Cr2O3 [No. 167]
functional: optB88-vdW
remark: without LO-TO splitting
highest zone-center phonon: 630 cm⁻¹

ZnTe
functional: B3LYP
remark: without LO-TO splitting
highest zone-center phonon: 161 cm⁻¹
experimental value: highest zone-centre phonon = 177 cm⁻¹ (zinc blende, single crystal, 300 K, off-resonance Raman)

α-Gd
functional: revPBE+D3
remark: in its own antiferromagnetic order
magnetic moment: 0.00 μB per atom
experimental value: saturation moment per atom = 7.63 μB (hcp)

ZnWO4 [P2/c]
functional: revPBE
lattice constant a: 4.786 Å
lattice constant b: 5.948 Å
lattice constant c: 4.962 Å
cell angle β: 91.70 degrees
experimental value: a = 4.699, b = 5.729, c = 4.937 Å (single crystal, 293 K, single-crystal X-ray diffraction, on the paper's own axes)

wurtzite AlN [P63mc]
functional: PBE+D3
remark: the highest of several in any direction
LO phonon at Γ: 903 cm⁻¹
experimental value: zone-centre LO phonon = 910 cm⁻¹ (wurtzite, polar optical phonon)

α-CsCl
functional: BLYP
formation energy: -1.99 eV per atom
experimental value: formation enthalpy = -432.9 kJ/mol (B2, 298 K)

Tb3Fe5O12 [Ia-3d]
functional: DFT-HSE06
bulk modulus: 167 GPa

Cs2ZnGe3S8 [P21/c]
functional: vdW-DF2
remark: it relaxed far from the starting structure
volume: 30.3 Å³ per atom
experimental value: volume = 27.55 Å³/atom (293 K, diffraction)

orthorhombic perovskite SmScO3
functional: rVV10
volume: 13.1 Å³ per atom
experimental value: volume = 12.70 Å³/atom (diffraction)

sellaite (MgF2)
functional: DFT (LDA)
remark: the highest polar mode's
TO phonon at Γ: 478 cm⁻¹

Eu2ZnGe2OS6 [No. 113]
functional: LAK
volume: 23.2 Å³ per atom

chalcopyrite CdSiP2
functional: optB88-vdW
formation energy: -0.22 eV per atom
experimental value: formation enthalpy = -108.8 kJ/mol

RbCuZrSe3 [No. 63]
functional: HSE06+D3
formation energy: -1.32 eV per atom

rock-salt CaS [No. 225]
functional: revPBE+D3
electronic permittivity: 5.03

2H-MoSe2 [P63/mmc], on the r2SCAN+rVV10 structure
functional: r²SCANh
computed least direct gap: 1.90 eV
experimental value: smallest direct gap = 1.57 eV (300 K, A exciton transition energy, exciton binding not added)

cubic Laves phase HoPt2
functional: B3LYP
volume: 19.1 Å³ per atom
experimental value: volume = 18.23 Å³/atom (diffraction)